Simulation summary

When stannite CdCu$_2$GeTe$_4$ (under an applied pressure of 0.5 GPa) is calculated with DFT (r2SCAN), the cell volume per atom is 28.4 Å³ per atom.
When h-MgO in P63/mmc (+1.5% biaxial strain in the (11-20) plane) is calculated with hybrid DFT (HSE06), the cell volume per atom is 11.1 Å³ per atom. Experimentally, unstrained MgO (Fm-3m) has a volume of 9.31 Å³/atom (296 K, diffraction).
We ran DFT (r2SCAN) on NiB4 in R-3m and found that its cell volume per atom is 7.3 Å³ per atom.
When LaCo3Pd2 in Cmmm (-3% uniaxial strain along [010]) is calculated with DFT-PBEsol, the cell volume per atom is 15.5 Å³ per atom.
We ran rVV10 on SeTaTe$_3$Zr in P3m1, no. 156 (under biaxial strain of +1% in the (0001) plane) and found that its cell volume per atom is 28.7 Å³ per atom.
We ran hybrid DFT (HSE06) on NiSn$_4$ intermetallic in I4/mmm, no. 139 and found that its cell volume per atom is 23.6 Å³ per atom.
We ran hybrid DFT (HSE06) on Sn2GeSi9 in P3m1 and found that its cell volume per atom is 22.5 Å³ per atom.
When BiF$_6$NO$_2$ in Cmmm, no. 65 (under an applied pressure of 6 GPa) is calculated with PBEsol+D3(BJ), the cell volume per atom is 11.8 Å³ per atom.
When ZnAl2GeN4 in Pm is calculated with DFT (r2SCAN), the cell volume per atom is 10.9 Å³ per atom.
When PbSn4Se5 in C2/m is calculated with PET-MAD-S 1.6 (machine-learned potential), the cell volume per atom is 27.9 Å³ per atom.
We ran DFT (r2SCAN) on Al4P3Sb in Pmm2 and found that its cell volume per atom is 22.5 Å³ per atom.
We ran DFT-PBEsol on YGa intermetallic in Cmcm, no. 63 and found that its cell volume per atom is 23.2 Å³ per atom. Measurements on it find a volume of 23.79 Å³/atom (diffraction).
We ran WC on Ca$_4$Cl$_5$P in C2/m, no. 12 (uniaxial strain ε = +1% along [100]) and found that its cell volume per atom is 27.2 Å³ per atom.
When Ca$_3$PdAg$_2$ intermetallic in P4/mmm, no. 123 is calculated with MS2, the cell volume per atom is 23.9 Å³ per atom.
We ran r2SCAN+SOC on Pd$_3$Au intermetallic in I4/mmm, no. 139 and found that its cell volume per atom is 15.5 Å³ per atom.
We ran hybrid DFT (HSE06) on As$_2$In$_5$N$_2$P in R3m, no. 160 (under biaxial strain of +1.6% in the (0001) plane) and found that its cell volume per atom is 22.7 Å³ per atom.